First-principles data

When C₆H₂Cl₂O₄ (space group P2₁/c) (under 6 GPa) is calculated with PET-OMat-S+D3(BJ) (machine-learned potential), the average volume per atom is 10.0 A^3/atom. Experimentally, C6H2Cl2O4 (P21/c) at ambient pressure has a volume of 12.31 Å³/atom (100 K, diffraction).